Calculated properties

PBEsol gives RbAuC2 (P4/mmm) ([001] axis strained uniaxially by -1.5%) a volume of 25.3 Å^3/atom.
SevenNet-0+D3(BJ) (machine-learned potential) gives LiSr2PO (P4/mmm) a volume of 20.2 Å^3/atom.
PET-MAD-S 1.6 (machine-learned potential) predicts that BaHgBiH (P4/nmm) has a Hill-averaged shear modulus G_H of 16.31 GPa, an E_VRH of 41.90 GPa, a c11 of 58.18 GPa, a c12 of 21.87 GPa, a c13 of 23.54 GPa and a c33 of 41.14 GPa.
r²SCAN predicts that MgCdZn4O6 (Pmm2) has an electron band mass of 0.22 m₀.
LDA predicts that NiSi2 (Fm-3m) ([110] axis strained uniaxially by +1%) has a near-Fermi-level density of states (DOS, window half-width ≈ 0.2 eV) of 0.295 states/eV per atom and a mean Fermi velocity ⟨v_F⟩ of 6.718 10⁵ m/s.
r²SCAN gives Ag2CaSnS4 (I-42m) an electron band mass of 0.26 m₀.
PBEsol predicts that ZnHfN2 (R-3m) has a formation enthalpy of -1.04 eV/atom.
HSE06 predicts that Ag2In2TeSe3 (C2) has a calculated lowest direct bandgap of 0.940 eV and a directionally averaged hole effective mass (harmonic mean) of 0.241 m₀.
HSE06 gives Na2Al2OSe3 (C2) a K_0 of 35 GPa.
GFN1-xTB (tight binding) predicts that WMoSSe3 (P3m1) (remark: doubtful: it relaxed to a cell whose proportions differ from the given one's by over 8%) has a volume of 18.7 Å^3/atom.
rVV10 predicts that InGaS2Se (Cmc21) has a calculated bandgap energy of 0.94 eV.
Experiment gives LiRh (P-6m2) a band gap of 0 eV (a metal, no gap). r²SCAN gives LiRh (P-6m2) a calculated bandgap energy of 0.00 eV.
PBEsol gives ErSc3In2N6 (P3m1) a formation enthalpy of -1.23 eV/atom.
r²SCAN0 gives ScO2 (C2/m) a calculated lowest direct bandgap of 6.516 eV.
r²SCAN gives CuScO2 (C2/m) a cell parameter a of 5.584 Å, a b of 3.224 Å, a unit-cell parameter c of 5.996 Å, a density ρ of 4.547 g cm⁻³, an average nearest-neighbor distance of 1.902 Å and an average bond length from Sc to its 6 closest atoms of 2.123 Å.
r²SCAN+SOC gives HfMoN2 (Pmma) a formation enthalpy of -1.13 eV/atom.
r²SCAN+rVV10 gives MoRu2Ni (P-6m2) (under an applied pressure of 1.5 GPa) a near-Fermi-level density of states (DOS, window half-width ≈ 0.2 eV) of 1.242 states/eV per atom and a mean Fermi velocity ⟨v_F⟩ of 3.260 10⁵ m/s.
r²SCAN gives YPdAs (P63mc) a near-Fermi-level density of states (DOS, window half-width ≈ 0.2 eV) of 0.342 states/eV per atom.
HSE06 gives Ba4AsCl5 (Immm) a volume of 36.8 Å^3/atom.
LDA gives NbRu2 (P63/mmc) a volume of 14.3 Å^3/atom.
PBEsol predicts that Ag3TeF (R3) (remark: without LO-TO splitting) has a highest Γ-point phonon frequency of 268 cm-1.
r²SCAN gives CuS (P63mc) (under biaxial strain of -2.4% in the (0001) plane) an out-of-plane strain normal to (0001) of 2.635 %.
PET-OMat-S (machine-learned potential) predicts that Ca2RhNiZn (Imm2) (under an applied pressure of 6 GPa) has a volume of 18.5 Å^3/atom.
PBEsol predicts that Al3GaS4Se2 (Cm) has a volume of 24.1 Å^3/atom.
HSE12 predicts that Ti2AgAl3 (Cmmm) has a K_0 of 119 GPa.
BEEF-vdW predicts that ScIrRhAl (I-4m2) has a volume of 15.3 Å^3/atom.
Experimentally, Ti3AlC (Pm-3m) has a bulk modulus of 140.4 GPa (powder). PET-OMAD-S (machine-learned potential) predicts that Ti3AlC (Pm-3m) has a K_0 of 149 GPa.
r²SCAN gives La2AgAuO6 (Pm) a volume of 15.1 Å^3/atom.
PET-OMat-S (machine-learned potential) gives PbLaAgSeTe2 (Cmcm) (remark: without LO-TO splitting) a highest Γ-point phonon frequency of 142 cm-1.
SevenNet-l3i5 (machine-learned potential) predicts that hexagonal InFeO3 (P63/mmc) (under an applied pressure of 3 GPa) (remark: not the ground state; without LO-TO splitting) has a highest Γ-point phonon frequency of 600 cm-1.
r²SCAN predicts that Ga4PAsSb2 (Amm2) has an electron band mass of 0.05 m₀.
PBEsol gives InAl4PAs4 (R3m) (+1.5% strain along the [0001] axis, no transverse cell relaxation) (remark: doubtful) a static dielectric constant of 12.5.